Benchmark for C4H8N3O4P (P1)

Volume. Calculations give 9.968 Å³/atom with MACE-MPA-0+D3(BJ) (machine-learned potential), 9.33 Å³/atom with r2SCAN+D4, 9.256 Å³/atom with r2SCAN+D3(BJ), 9.608 Å³/atom with SevenNet-0+D3(BJ) (machine-learned potential), 9.304 Å³/atom with rVV10 and 9.447 Å³/atom with HSE06+D3. Measurements give 9.61 Å³/atom (293 K, diffraction).